Calculated properties

SbOBr (P4/nmm, No. 129) (+3% biaxial strain parallel to (001)) was studied in rev-vdW-DF2, where its theoretical smallest direct gap equals 1.513 eV. Ag$_6$Si$_2$O$_7$ (P2/c, No. 13) was studied in GW (G₀W₀@r2SCAN), where its theoretical smallest direct gap equals 1.771 eV. Within AM05, B8 BaO (-3% biaxial strain parallel to (10-10)) is found to have a theoretical smallest direct gap of 2.324 eV. Experiment gives unstrained BaO (NaCl type, Fm-3m) a smallest direct gap of 3.98 eV (single crystal, 2 K, direct gap at X point). Within HSE06, SrCdF$_4$ (I4$_1$/a, No. 88) is found to have a theoretical smallest direct gap of 6.566 eV. Within DD-r2SCANH, C18H10Cl2O2S2 (P-1) (at 3 GPa) is found to have a theoretical smallest direct gap of 2.529 eV. In experiments on C18H10Cl2O2S2 (P-1) at ambient pressure, the optical gap is 2.08 eV (295 K, optical spectroscopy). Within M08-SO, Ga$_2$S$_3$ (R-3m, No. 166) (under an applied pressure of 4.5 GPa) is found to have a theoretical smallest direct gap of 3.653 eV. Experimentally, Ga2S3 (monoclinic, Cc) at ambient pressure has a band gap of 3.05 eV (single crystal, 300 K, thermoreflectance). Ba2MgBi2 (Cmc21) (-1.6% uniaxial strain along [010]) was studied in r2SCAN, where its theoretical smallest direct gap equals 0.869 eV. Within DD-r2SCANH, HgZn$_4$S$_3$Se$_2$ (I-4m2, No. 119) is found to have a theoretical smallest direct gap of 2.054 eV. Within LC-ωPBE, CoRh$_3$Sb$_4$S$_4$ (R3, No. 146) (at the lattice parameters of CoRh$_3$As$_4$S$_4$) is found to have a theoretical smallest direct gap of 6.208 eV. Within PBEsol, BaCaPb (Pnma) (at 2 GPa) is found to have a theoretical smallest direct gap of 0.178 eV. C$_{31}$H$_{19}$N$_3$ (Cc, No. 9) was studied in CAM-B3LYP, where its theoretical smallest direct gap equals 5.979 eV. SrPtO$_3$ (P6$_3$22, No. 182) (at the lattice parameters of CaPtO$_3$) was studied in evGW0@r2SCAN, where its theoretical smallest direct gap equals 4.966 eV.